When Sr2MgIr4Ge3 in #115 is calculated with r²SCAN+SOC, the average DOS within approximately ±0.4 eV of the Fermi level is 0.375 states/eV per atom.

We ran vdW-DF-cx on MnPt4Ni5 in P4/m and found that its theoretical band-gap energy is 0.00 eV.

When a (110) film of K2NiO2 (about 11 Å thick) is calculated with PBEsol+SOC, the magnetization M is 0.40 μB per atom.

When neutral interstitial H in tungsten tetraboride in #194 (40-atom cell) is calculated with DFT-LDA, the average DOS within approximately ±0.4 eV of the Fermi level is 0.097 states/eV per atom.

When MgAgPdZn in Pmmm is calculated with LDA (VWN), the average DOS within approximately ±0.4 eV of the Fermi level is 0.349 states/eV per atom.

We ran hybrid DFT (HSE06) on Hf substituting for Zr in K2Li2ZrTe4 in C2 (1 in 4) and found that its energy of substitution is 0.15 eV.

We ran DFT (PBEsol) on a GaAl2N3(100) slab in #12 (6.2 Å film) and found that its theoretical smallest valence-to-conduction band gap at the same k-point is 1.492 eV. Measurements on GaAl2N3 (alloy, P63mc) find a band gap of 4.87 eV (film, optical transmittance and reflectance).

We ran DFT (r2SCAN) on P substituting for Ge (site 4 of 12) in SnGe3 in Cm (1 in 36) and found that its lattice parameter a is 7.254 angstrom, its unit-cell edge length b is 4.190 angstrom, its unit cell dimension c is 27.38 angstrom, its ⟨d⟩ from the doped site to its 4 NNs is 2.467 angstrom and its ΔV_atom/V_atom is 0.099 %.

When ordered PbSe0.5Te0.5 in #141 is calculated with HISS+SOC, the theoretical band-gap energy is 0.17 eV. Experimentally, PbSe0.5Te0.5 (alloy, Fm-3m) has a band gap of 0.3 eV (300 K, optical gap).

When Ba2Sr2HfSnS8 in #6 is calculated with DFT (r2SCAN) (remark: doubtful: the cell and its end members may not have kept one structure), the formation energy referenced to the P21/m phases of BaSrSnS4 and BaSrHfS4 is 0.490 meV/atom.

We ran MS-PBEl on a Cs2Cd2SnTe4(010) slab in #12 (7.0 Å film) and found that its conduction band minimum below the vacuum level is 2.05 eV.

When the (001) surface of NbAu2 in Cmcm (12.0 Å film) is calculated with SOGGA, the electron work function is 4.88 eV.